Formula	Symmetry	System	Theory	Theoretical band gap [eV]	experiment
triclinic Mo13V2	P-1	(100)-oriented surface, 10.2 Å film	HSE06	0.00	-
NaOsO3	Pnma	(100) surface, 8.0 Å film	HSEsol+SOC	0.00	bulk NaOsO3 (Pnma): band gap 0.1 eV (extrapolated to 0 K, by optical conductivity)